Calculated properties

formula & space group & system & theory & remark & result & lab value \\
\hline
TaPtAl2 & Pmc21 & (010) surface, 5.7 Å film & r2SCAN & - & density of states within about 0.2 eV of the Fermi energy 0.989 states/eV per atom & - \\
SiGeN₂O & P2₁, No. 4 & - & PBEsol & - & unit-cell edge length a 5.372 Å; lattice parameter b 4.987 Å; unit cell dimension c 5.391 Å; lattice parameter β (conventional cell) 116.7 deg & - \\
hexagonal close-packed Li & - & - & rSCAN & - & density of states within about 0.2 eV of the Fermi energy 0.462 states/eV per atom; mean Fermi velocity ⟨vF⟩ 8.329 10⁵ m/s & - \\
TaMoSe₃Te & P3m1, No. 156 & Sb-for-Se substitution (site 2 of 3), 8.33% Sb substitution & PBE & - & density of states within about 0.4 eV of the Fermi energy 0.434 states/eV per atom & - \\
HfZrTi₂O₈ & C222, No. 21 & - & LDA & doubtful: it includes the strain energy of another functional's geometry & formation energy per atom -3.60 eV per atom & - \\
BiSbSeTe2 & - & Cd substituting for Bi in a sheet, 1 in 4 & PBEsol & - & unit-cell edge length a 4.194 Å; lattice parameter b 7.263 Å; vertical distance between the top and bottom atoms 7.063 Å; ⟨d⟩ from the doped site to its 6 NNs 2.944 Å; per-atom area change ΔA/A0 -0.881 % & - \\
InGaZnO₄ & R3m, No. 160 & (11-20) surface plane, t_film = 8.3 Å & PBE & - & calculated minimum vertical band gap 1.579 eV & bulk InGaZnO4 (R-3m): band gap = 3.27 eV (powder, optical gap) \\
α-NbPd₃ & - & (100) surface plane, t_film = 7.9 Å & PBE & - & density of states within about 0.2 eV of the Fermi energy 0.940 states/eV per atom & - \\